Simulation summary

LiO2Cl (Cmcm, #63), under an applied pressure of 3 GPa by rev-vdW-DF2 -> volume 12.6 Å³ per atom; vs experiment: LiO2Cl (P42/ncm) at ambient pressure: volume 14.35 Å³/atom (293 K, diffraction)
TiMn2Ga (Fm-3m, #225), (001) biaxial strain, ε = -1.2% by DFT-PBEsol -> volume 12.4 Å³ per atom
Ga2TeS (R3m), at 4 GPa by HSE06+D3(BJ) -> volume 22.7 Å³ per atom
LaIrGa3 (I4mm, #107) by mBEEF -> volume 19.5 Å³ per atom
BaIr2O6 (P-31m) by DFT-HSE06 -> volume 15.0 Å³ per atom
Pt2AuCu (P4/mmm) by MACE-MPA-0 (machine-learned potential) -> volume 15.3 Å³ per atom
In2PbCl6 (R3, #146) by DFT-PBEsol -> volume 28.4 Å³ per atom
GaBNP (P3m1, #156) by DFT-HSE06 -> volume 12.0 Å³ per atom